Calculated properties

According to DFT-PBEsol, ordered Mg0.25Cd0.25Zn0.5O (Pm) has a lattice constant a of 5.322 Å, a lattice constant b of 3.309 Å, a lattice constant c of 5.804 Å, a density of 5.385 g/cm³, a mean distance to the nearest neighbour of 1.986 Å and a β of the conventional cell of 90.41 °.
According to rVV10, C11b molybdenum disilicide(001) surface (15.6 Å thick layer) (remark: doubtful: it includes the strain energy of another functional's geometry) has a surface energy of 2.41 J/m².
According to DFT-PBEsol, a neutral O vacancy (5-fold site) in potassium niobium oxide (Amm2) (30 atoms per supercell) (remark: doubtful: it relaxed to a cell whose proportions differ from the given one's by over 8%) has a net spin moment of the cell of 0.579 μB and a largest spin moment on one atom of 0.089 μB.
According to DFT-PBE, a Sb dopant on a Si site (site 1 of 2) in Ge2SiN4 (Pm) (dopant: Sb, 25%) has a theoretical widest gap near the Fermi level of 1.482 eV and a theoretical gap between filled and empty levels of 0.000 eV.
According to DFT (LDA), the (311) surface of PdAl2 (Fm-3m) (8.9 Å film) has a work function of 4.54 eV.
According to DFT-PBEsol, VCuOTe(100) surface (P4/nmm) (7.2 Å thick layer) has a surface energy of 0.25 J/m².
At the DFT-PBE level, a Ge dopant on a P site (next to 3 Ag and 6 Ca) in Ca3Ag3P2Bi (P3) (1/6 substitution) shows a substitution energy of 1.19 eV.
According to MACE-MPA-0 (machine-learned potential), Zn3O2S(100) surface (Imm2) (3.5 Å thick layer) has a surface energy of 0.42 J/m².
According to DFT-HSE06, spinel ZnIn2O4 (Fd-3m) has a theoretical widest gap near the Fermi level of 2.952 eV and a theoretical gap between filled and empty levels of 2.952 eV.
According to DFT-PBEsol, TaBa2LaO6(010) surface (C2/m) (6.1 Å thick layer) has an ionization potential of 4.59 eV.
According to DFT-PBEsol, BiCl3 (Pm-3m) has a volume of 38.6 Å³ per atom. In the lab, BiCl3 (Pna21) shows a volume of 27.58 Å³/atom (diffraction).
According to PET-OMat-S+D3(BJ) (machine-learned potential), Zr3Si3N8 (C2) has a highest zone-centre vibration of the computed cell of 920.6 cm⁻¹.
At the MACE-MPA-0+D3(BJ) (machine-learned potential) level, ZnCdMgO3 (P3m1) shows a formation energy of -1.82 eV per atom.
At the rev-vdW-DF2 level, the (11-20) surface of TaSiC2 (R3m) (9.6 Å film) shows a density of states within about 0.2 eV of the Fermi level of 0.269 states/eV per atom.
According to SevenNet-0 (machine-learned potential), ordered Sr0.5Ca0.5F2 (P4/mmm) has an elastic constant C44 of 25.58 GPa.
According to DFT (LDA), scandium monogermanide(010) surface (Cmcm) (10.0 Å thick layer) (remark: doubtful: it includes the strain energy of another functional's geometry) has a surface energy of 1.28 J/m².
At the DFT-PBE level, a S dopant on a Se site in rock-salt strontium selenide (1/16 substitution) (remark: doubtful: it includes the strain energy of another functional's geometry) shows a substitution energy of -0.10 eV.
According to DFT-PBE, Cu2CeGe2 (I4/mmm) (remark: doubtful) has a density of states within about 0.4 eV of the Fermi level of 1.169 states/eV per atom and a spin polarisation near the Fermi level of 57.66 %.
At the DFT-PBEsol level, NiCoAs2(11-20) surface (P-3m1) (3.6 Å thick layer) shows a theoretical band gap of 0.00 eV.
At the DFT (LDA) level, a neutral Ge vacancy (site 2 of 9) in ordered Ge0.9Si0.1 (Cm) (Si-rich limit, 30-atom supercell) (remark: doubtful) shows a formation energy of 2.17 eV.
According to DFT-PBEsol, CuCdSe2(11-20) surface (R3m) (8.0 Å thick layer) has a mean distance to the nearest neighbour of 2.387 Å, a distance between the film's outermost nuclei of 7.107 Å and a shortest distance between two atoms of 2.293 Å.
According to DFT-PBE, ordered Cd0.4Zn0.6S0.8Te0.2(11-20) surface (R3m) (4.1 Å thick layer) has a mean distance to the nearest neighbour of 2.349 Å, a distance between the film's outermost nuclei of 3.324 Å and a shortest distance between two atoms of 2.263 Å.
At the DFT-PBEsol level, InAlGa2O6 (R3) shows a density of 6.168 g/cm³, a mean distance to the nearest neighbour of 1.937 Å, a lattice constant a of 5.078 Å, a lattice constant c of 13.64 Å, a mean distance from Al to its 6 nearest neighbours of 1.932 Å and a mean distance from Ga to its 6 nearest neighbours of 2.022 Å.
According to DFT-r2SCAN, Cr3Ag2Se5STe (P31m) has a largest spin moment on one atom of 0.871 μB.
According to DFT-PBE, Ga2NP(11-20) surface (P3m1) (5.3 Å thick layer) has a mean distance to the nearest neighbour of 2.025 Å, a distance between the film's outermost nuclei of 4.363 Å and a shortest distance between two atoms of 1.875 Å.
At the rev-vdW-DF2 level, Al3Ni2Co(10-10) surface (P-3m1) (17.5 Å thick layer) shows a work function of 4.62 eV.
According to optB88-vdW, HfZr3O8 (I-42m) (remark: doubtful: it includes the strain energy of another functional's geometry) has an energy of mixing from HfO2 and ZrO2 in the P42/nmc structure of 1.263 meV/atom.
At the DFT-r2SCAN level, a neutral Si-on-W antisite in TaWSi4 (Cmmm) (36-atom cell, from the pure elements) shows a formation energy of 4.25 eV.
At the DFT-PBE level, ordered GaSb0.75P0.25 (P-43m) shows a volume of 27.5 Å³ per atom.
According to DFT-r2SCAN, a neutral Rb vacancy (8-fold site) in Rb3TaO8 (I-42m) (24-atom cell) has a mean outward shift of the defect site's first shell of neighbours of 0.048 Å and a largest shift of a host atom of 0.183 Å.
At the revPBE+D3(BJ) level, a N dopant on an O site (next to 1 Si and 2 Sn) in ordered Sn0.75Si0.25O2 (Cmmm) (1/16 substitution) shows a theoretical widest gap near the Fermi level of 1.145 eV and a theoretical gap between filled and empty levels of 1.145 eV.
At the DFT-PBEsol level, ordered ScTa0.5Nb0.5O4 (P2) shows a mean electron effective mass of 1.92 electron masses.